Simulation summary

crystal; space group; system; expt.; theory; remark; result
wolframite-type ScTaO₄; P2/c, monoclinic; under uniaxial strain of -1% in the [010] direction; -; vdW-DF-cx; -; calculated Eg (direct) 4.075 eV
rhombohedral In₃Al₂P₄As; R3m, rhombohedral; -; -; sX-LDA; -; calculated Eg (direct) 1.413 eV
triclinic PdS₂Cl₆; P1̄, triclinic; external pressure of 2 GPa; -; r²SCAN+D3(BJ); doubtful: it relaxed to a cell whose proportions differ from the given one's by over 8%; calculated Eg (direct) 1.512 eV
Cu2MgGeTe4; I-42m; -; -; DFT-PBEsol; doubtful: the gap is so narrow that the bands may be crossed or inverted; calculated Eg (direct) 0.089 eV
tetragonal Al₄NPAs₂; I4̄, tetragonal; -; -; DFT-HSE06; -; calculated Eg (direct) 1.660 eV
beta-SrCN₂; -; -; -; TPSS; -; calculated Eg (direct) 4.581 eV
trigonal GaAl₅SbAs₅; P3m1, trigonal; -; -; DFT-HSE06; -; calculated Eg (direct) 0.930 eV
tetragonal ordered InP₀.₂₅As₀.₇₅; P4̄m2, tetragonal; -; -; mTASK; -; calculated Eg (direct) 0.866 eV
rhombohedral Ca₃Al₂S₆ (calcium aluminum sulfide); R3, rhombohedral; -; -; HSE12s; -; calculated Eg (direct) 3.310 eV
tetragonal Cs₂Rb₂OIBr; I4mm, tetragonal; -; -; DFT-HSE06; -; calculated Eg (direct) 2.194 eV
NaGeSb; P63mc; +2% biaxial strain in the (0001) plane, other dimensions held; -; GW (G₀W₀@HSE06); -; calculated Eg (direct) 0.669 eV
tetragonal Cs₂K₂OAt₂; I4/mmm, tetragonal; -; -; DFT-HSE06; -; "calculated Eg (direct) 2.259 eV; Voigt–Reuss–Hill shear modulus 4.61 GPa; VRH Young's modulus 12.00 GPa; c11 21.14 GPa; c12 10.58 GPa; c13 3.58 GPa"
trigonal Be₃Zn₅S₈ (beryllium zinc sulfide); P3m1, trigonal; -; -; r²SCAN+D3(BJ)+SOC; -; calculated Eg (direct) 3.323 eV
rock-salt PbSe; Fm-3m; -1.2% uniaxial strain along [111]; unstrained PbSe (rocksalt, Fm-3m): smallest direct gap = 0.29 eV (300 K, direct); B3LYP; -; "calculated Eg (direct) 1.431 eV; energy relative to the unstrained structure 0.779 meV/atom; tension-positive uniaxial stress -0.604 GPa"
Rb2SnMg2Te4; C2/m; -; -; DFT-PBEsol; -; calculated Eg (direct) 1.361 eV
SiGe; Fmmm; -1.5% biaxial strain in the (001) plane, other dimensions held; -; DFT-HSE06; -; calculated Eg (direct) 0.740 eV
tetragonal MgGa₂SnN₄ (magnesium gallium tin nitride); I4̄2m, tetragonal; -; -; HSE12s; -; "calculated Eg (direct) 2.699 eV; hole conductivity effective mass (directional harmonic mean) 0.454 mₑ; Voigt–Reuss–Hill shear modulus 90.40 GPa; VRH Young's modulus 231.1 GPa; c11 235.5 GPa; c12 139.3 GPa"
rhombohedral SrAlGaB₂O₇; R3, rhombohedral; biaxially strained by -3% in the (0001) plane; -; r²SCAN0; -; "calculated Eg (direct) 7.248 eV; energy relative to the unstrained structure 14.96 meV/atom; mean in-plane stress σ∥ (positive = tensile) -5.683 GPa"
orthorhombic CaO₄Br₂; Ccce, orthorhombic; -; -; HSE06+D3; -; calculated Eg (direct) 3.679 eV
monoclinic Sr₅MgO₆ (strontium magnesium oxide); C2/m, monoclinic; biaxially strained by +2% in the (100) plane; -; MVS; -; calculated Eg (direct) 4.119 eV
cubic BAs; F4̄3m, cubic; biaxially strained by +1% in the (110) plane; unstrained BAs (zinc blende, F-43m): smallest direct gap = 4.12 eV (300 K, spectroscopic ellipsometry); DD-r²SCANH; -; calculated Eg (direct) 3.784 eV
trigonal As₂Se₃; P3̄m1, trigonal; -; As2Se3 (phase not stated): smallest direct gap = 2.0 eV (single crystal, 300 K, optical absorption); r²SCAN+D3(BJ); -; calculated Eg (direct) 0.681 eV
GaBPSb; I212121; -; -; DFT-HSE06; -; calculated Eg (direct) 0.769 eV
cubic TiNH; F4̄3m, cubic; constrained to the ZrNH lattice; -; revPBE0; -; calculated Eg (direct) 2.098 eV